First-principles data

CuPtAsS2 (Cmc2_1) by r2SCAN meta-GGA -> G 53 GPa, elastic modulus (E) 137 GPa
V2WMo (Fm-3m) by r2SCAN meta-GGA -> G 63 GPa, elastic modulus (E) 175 GPa
Sm2Ge2O7 (C2/m) by r2SCAN meta-GGA -> bulk elastic modulus 122 GPa
InAsSe (Pnma) by r2SCAN+rVV10 -> density 5.56 g cm⁻³, energy relative to the most stable decomposition products 41 meV per atom, cohesive energy of the solid 3.22 eV atom⁻¹
CdInPSe (R3m), (11-20) slab by r2SCAN meta-GGA -> VBM depth below vacuum 5.7 eV
Cu2ZnSnSeS3 (P1) by r2SCAN meta-GGA -> cell volume per atom 21 Å^3/atom
Mo5HgB4 (Pmmm) by r2SCAN meta-GGA -> net spin moment 0.0 μB per atom
MgGeTeO6 (P4_2nm), (210) slab by r2SCAN meta-GGA (remark: may be polar) -> surface energy γ 1.5 J m⁻²
Al3AsTe3 (Cm), (010) slab, atoms: as cut by HSE06, as a correction to r2SCAN+rVV10 -> ionization potential from the HSE06 hybrid functional 4.61 eV, EA (HSE06) 3.41 eV
beta-iron monoboride by r2SCAN meta-GGA -> maximum on-site magnetic moment 2.19 μB, volume magnetization μ0M 0.00 T, spin polarization ratio at the Fermi energy (absolute value) 0.00 %, energy by which FM order is favored over the best competing order -11 meV per magnetic atom [observed: ordered moment 1.1 μB (for Fe, 4 K, magnetisation), saturation moment per atom 0.56 μB (extrapolated to 0 K)]
NaCdBi (Pnma) by r2SCAN+rVV10 -> elongation of the equilibrium crystal habit 1.04, equilibrium morphology flatness 1.08, percentage of total facet area from the dominant form in the equilibrium morphology 25 %, Wulff-shape surface energy Σγ_hkl A_hkl/ΣA_hkl 0.46 J m⁻², energy of formation for a particle 5 nanometres in size -0.217 eV atom⁻¹, sphericity of the Wulff shape 0.95
TiFeCo4Si2 (P4/mmm) by r2SCAN meta-GGA -> G 122 GPa, elastic modulus (E) 310 GPa
Na5AgO4 (C2/m) by r2SCAN meta-GGA -> density 3.26 g cm⁻³, energy relative to the most stable decomposition products -5 meV per atom, cohesive energy of the solid 3.15 eV atom⁻¹
Ba3SrRu2O9 (C2/c), (010) surface by r2SCAN meta-GGA -> VBM depth below vacuum 2.8 eV
In2Te5(I) (Cc), interstitial O by the study of a defect (r2SCAN+rVV10, against HSE06's band edges) -> energy of formation of the defect with the Fermi energy at the gap centre, in the growth limit that favours it 1.14 eV, energy to form the interstitial from its elemental reservoir at a mid-gap Fermi level -1.33 eV
K2HfO3 (P6_3/mcm) by HSE06 hybrid DFT -> calculated Eg (direct) 5.92 eV, calculated electronic band gap Eg with SOC included 5.91 eV